DFT results

compound; space group; case; functional; remark; result; experiment
Y3GaN; Pm-3m, cubic; +1.6% uniaxial strain along [001]; PBEsol; -; "resistivity from phonons at 300 K (in the basal plane) 26.29 μΩ cm; resistivity from phonons at 300 K (along c) 26.39 μΩ cm; electron-phonon coupling constant λ 0.233; electrons' mean free path at 300 K 8.994 nm"; -
GaS; P63/mmc, hexagonal; -; r2SCAN+D3(BJ); -; formation energy -0.45 eV per atom; GaS (hexagonal, P63/mmc): formation enthalpy -209.2 kJ/mol (298 K)
SnGe6C; R3m, rhombohedral; -; LDA; -; formation energy 0.28 eV per atom; -
Ta2MoPd; P4/mmm, tetragonal; -; PBEsol; -; elastic Debye temperature 302.8 K; -
NaAlSnS4; I-4, tetragonal; -; r²SCAN; -; mean electron effective mass 0.49 electron masses; -
high-temperature tetragonal NbPO5; -; +1.6% biaxial strain in the (100) plane; SevenNet-0+D3(BJ) (machine-learned potential); -; volume 12.7 Å³ per atom; unstrained NbPO5 (P4/n): volume 11.97 Å³/atom (298 K, diffraction)
BaSr3O4; Pm-3m; -2% biaxial strain in the (001) plane; HISS; without LO-TO splitting; highest zone-center phonon frequency 344 cm⁻¹; -
MgScInAl; Pmmm, orthorhombic; -; HSE06; without LO-TO splitting; highest zone-center phonon frequency 287 cm⁻¹; -